{"formula": "TaMoSe4", "sg": "Pmmn", "xc": "optB88-vdW", "remark": "doubtful", "density of states within about 0.4 eV of the Fermi level [states/eV per atom]": 0.483}
{"formula": "bridgmanite (MgSiO3)", "sg": "Pnma", "case": "neutral O vacancy (3-fold site), 40-atom cell", "xc": "PBEsol", "largest shift of a host atom [Å]": 0.115}
{"formula": "SiO2", "sg": "C2", "case": "Ag substituting for Si (site 2 of 3), 1 in 8", "xc": "LDA", "net spin moment of the cell [μB]": 1, "largest spin moment on one atom [μB]": 0.147}
{"formula": "Al2Ga3Sb5 (11-20)", "sg": "No. 160", "case": "6.6 Å thick film", "xc": "vdW-DF-C09", "remark": "doubtful: the gap is so narrow that the bands may be crossed or inverted", "calculated smallest direct gap [eV]": 0.372, "measured": "Al0.4Ga0.6Sb (alloy, F-43m): band gap = 1.16 eV (300 K, cast ingot, p-type 8.6e17 to 2.8e18 cm-3, optical)"}
{"formula": "GaHgInTe4", "sg": "No. 82", "xc": "AM05", "volume [Å³ per atom]": 33.4}
{"formula": "Mg2PdPt (010)", "sg": "No. 12", "case": "4.5 Å thick film", "xc": "r²SCAN", "remark": "doubtful: it includes the strain energy of another functional's geometry", "surface energy [J/m²]": 1.28}
{"formula": "Ge3O4Sn", "sg": "No. 107", "xc": "LDA", "remark": "doubtful: it includes the strain energy of another functional's geometry", "energy of mixing from SnO and GeO in the P4/nmm structure [meV/atom]": 5.289}
{"formula": "CNTi2 (010)", "sg": "No. 12", "case": "6.0 Å thick film", "xc": "PBE", "work function [eV]": 3.31}
{"formula": "zircon thorium germanate", "xc": "r²SCAN", "lattice constant a [Å]": 7.259, "lattice constant c [Å]": 6.555, "measured": "a = 7.238, c = 6.52 Å (zircon)"}
{"formula": "AuGe2SbTe5 (11-20)", "sg": "No. 156", "case": "4.2 Å thick film", "xc": "PBEsol", "mean distance to the nearest neighbour [Å]": 2.690, "distance between the film's outermost nuclei [Å]": 2.333, "shortest distance between two atoms [Å]": 2.649}
{"formula": "rock-salt hafnium monocarbide", "xc": "PBE", "density [g/cm³]": 12.61, "mean distance to the nearest neighbour [Å]": 2.324, "mean distance from C to its 6 nearest neighbours [Å]": 2.324, "measured": "density = 12.7 g/cm³ (ceramic, 298 K)"}
{"formula": "GeSi6Sn5", "sg": "No. 8", "xc": "PBEsol", "volume [Å³ per atom]": 25.8}
{"formula": "Ge2Sn", "sg": "No. 156", "case": "Sn-site Sb (site 2 of 2), sublattice concentration 1/8", "xc": "PBE", "remark": "doubtful: it includes the strain energy of another functional's geometry", "substitution energy [eV]": 0.35}
{"formula": "CaCdZn (010)", "sg": "No. 46", "case": "8.0 Å thick film", "xc": "PBE", "mean distance to the nearest neighbour [Å]": 2.861, "distance between the film's outermost nuclei [Å]": 6.964, "shortest distance between two atoms [Å]": 2.663}
{"formula": "BiSbSe3", "sg": "Pnma", "case": "(100) surface, 17.4 Å film", "xc": "PW91", "remark": "doubtful: it includes the strain energy of another functional's geometry", "surface energy [J/m²]": 0.04}
{"formula": "villiaumite (sodium fluoride)", "case": "(001)-oriented surface, 11.7 Å thick film", "xc": "PBE", "ionization potential [eV]": 6.81}
{"formula": "CHf2O", "sg": "No. 166", "case": "Hf-site Ta, sublattice concentration 1/14", "xc": "PBEsol", "density of states within about 0.4 eV of the Fermi level [states/eV per atom]": 0.281}
{"formula": "AlBP2", "sg": "No. 115", "xc": "vdW-DF-C09", "volume [Å³ per atom]": 16.1}
{"formula": "GaIn5P6", "sg": "No. 6", "xc": "MACE-MPA-0+D3(BJ) (machine-learned potential)", "energy of formation [eV per atom]": -0.20}
{"formula": "CoPt2NiAl4", "sg": "Amm2", "case": "neutral Co-on-Al antisite (site 1 of 2), under +1.5% of biaxial strain in the (001) plane (on the ordered crystal's own axes), 32-atom cell, from the pure elements", "xc": "PBEsol", "defect formation energy [eV]": 1.71}
{"formula": "PZT 50/50 (Pb2ZrTiO6)", "sg": "No. 99", "case": "Pb-site Al, sublattice concentration 1/6", "xc": "r²SCAN", "lattice constant a [Å]": 5.698, "lattice constant c [Å]": 4.245, "mean distance from the doped site to its 4 nearest neighbours [Å]": 1.809, "change in volume per atom [%]": -0.061}
{"formula": "gallium(II) sulfide (GaS)", "sg": "No. 166", "case": "freestanding sheet, number of layers: 1", "xc": "HSE06@PBE", "calculated band gap [eV]": 3.35, "measured": "GaS (3-layer polytype, R-3m): band gap = 2.55 eV (film, room-temperature photoluminescence)"}
{"formula": "C40 tantalum disilicide (0001)", "sg": "No. 181", "case": "11.0 Å thick film", "xc": "vdW-DF-cx", "remark": "doubtful: it includes the strain energy of another functional's geometry", "surface energy [J/m²]": 2.77}
{"formula": "GeSi7", "sg": "No. 12", "case": "neutral interstitial Li atom, Si-rich limit, 32-atom supercell", "xc": "PBE", "defect formation energy [eV]": 0.32}
{"formula": "stannic oxide (SnO2)", "sg": "No. 164", "case": "freestanding sheet, number of layers: 1", "xc": "HSE06@PBE", "electron affinity [eV]": 5.53, "measured": "SnO2 (P42/mnm): electron affinity = 4.8 eV"}
{"formula": "beta-gallia (100)", "sg": "No. 12", "case": "17.9 Å thick film", "xc": "revPBE", "electron affinity [eV]": 4.55, "measured": "electron affinity = 4 eV (single crystal, (100) face, photoemission spectroscopy)"}
{"formula": "MoO6W", "sg": "No. 38", "xc": "vdW-DF2", "remark": "doubtful: it includes the strain energy of another functional's geometry", "energy of formation [eV per atom]": -2.28}
{"formula": "GeSb2Se4", "sg": "R3m", "xc": "rev-vdW-DF2", "remark": "doubtful: the gap is so narrow that the bands may be inverted", "hole mass (harmonic mean over directions) [m_e]": 0.165}
{"formula": "Fe2P-type barium chloride (10-10)", "case": "6.9 Å thick film", "xc": "PBE0@PBE", "ionization potential [eV]": 8.94}
{"formula": "Ga2SSe", "case": "freestanding sheet", "xc": "LDA", "ionization potential [eV]": 5.71}
{"formula": "F3MgN3Pt3", "sg": "No. 6", "xc": "r²SCAN", "density of states within about 0.4 eV of the Fermi level [states/eV per atom]": 0.304}
{"formula": "Cu3Sn", "sg": "Pmmn", "xc": "revPBE", "calculated band gap [eV]": 0.00, "measured": "Cu3Sn (Cmcm): band gap = 0 eV (metallic, no gap)"}